First-principles data

Pd2B (space group Pnnm), +2% uniaxial strain along [001], other dimensions held / HSEsol / lowest zone-center optical phonon frequency (negative if imaginary): 97.55 cm^-1
HfZrAuAg (space group P4mm) / GGA-PBEsol / second-order elastic constant C13: 112.7 GPa / second-order elastic constant C33: 191.4 GPa / second-order elastic constant C44: 85.26 GPa / Drude plasma energy ħω_p averaged over directions: 4.372 eV / in-plane Drude plasma frequency: 4.491 eV / ω_p ∥ c: 4.124 eV
ordered Ga0.5Al0.5N (space group P3m1), at 6 GPa / LDA / electron band mass: 0.26 m₀
BaTaO3 (space group Pm-3m) / GGA-PBEsol / V/N: 13.5 Å³/atom
MgTe (space group P42/mnm), at 0.5 GPa / GGA-PBEsol / V/N: 34.3 Å³/atom [observed: MgTe (P63mc) at ambient pressure: volume = 33.00 Å³/atom (diffraction)]
HgAlSbTe (space group R3m) / PET-OMAD-S+D3(BJ) (machine-learned potential) / lowest zone-center optical phonon frequency (negative if imaginary): 18.18 cm^-1
ordered Sn0.375Ge0.25Si0.375 (space group P3m1), at 2 GPa / r²SCAN / cell length a: 4.102 Å / unit cell dimension c: 13.82 Å / density ρ: 4.828 g/cm³ / average nearest-neighbor distance ⟨d_NN⟩: 2.487 Å / shortest center-to-vertex distance in the Ge coordination polyhedron: 2.406 Å / maximum first-shell bond length around germanium: 2.642 Å
RbY2InS4 (space group P-6m2) / PBEsol+SOC / second-order elastic constant C13: 28.01 GPa / second-order elastic constant C33: 89.17 GPa / second-order elastic constant C44: 25.38 GPa / isotropic Poisson ratio (VRH): 0.261 / speed of sound (longitudinal, polycrystalline): 4.484 km s⁻¹ / v_t (polycrystal): 2.552 km s⁻¹